DFT results

We ran HSE06 hybrid DFT on MgZnMoO₅ in C2/m and found that its calculated minimum vertical gap between the valence and conduction bands is 4.12 eV and its calculated band gap in the presence of spin-orbit coupling is 4.08 eV. We ran HSE06 hybrid DFT on CaBiO₂Cl in Cmcm and found that its calculated minimum vertical gap between the valence and conduction bands is 4.88 eV. We ran HSE06 hybrid DFT on CHP in R3m and found that its calculated minimum vertical gap between the valence and conduction bands is 4.12 eV. When Rb₂Zn₆O₇ in Pnnm is calculated with HSE06 hybrid DFT, the calculated minimum vertical gap between the valence and conduction bands is 2.62 eV and the calculated band gap in the presence of spin-orbit coupling is 2.62 eV. Experimentally, Mg0.25Zn0.75O (alloy, wurtzite, P63mc) has a band gap of 3.8 eV (film, 300 K, optical absorption). When MgZn₃O₄ in Cm is calculated with HSE06 hybrid DFT, the calculated minimum vertical gap between the valence and conduction bands is 3.06 eV, the density ρ is 4.96 g/cm³ and the ΔE vs. competing phases is 19 meV atom⁻¹. We ran HSE06 hybrid DFT on Bi₁₂SiO₂₀ in I23 and found that its calculated minimum vertical gap between the valence and conduction bands is 3.92 eV. We ran HSE06 hybrid DFT on TlBaI₃ in Pnma and found that its calculated minimum vertical gap between the valence and conduction bands is 3.61 eV. When La₄Zn₂TaVO₁₂ in P1̄ is calculated with r²SCAN+U, the calculated minimum vertical gap between the valence and conduction bands is 1.61 eV and the calculated band gap in the presence of spin-orbit coupling is 1.60 eV.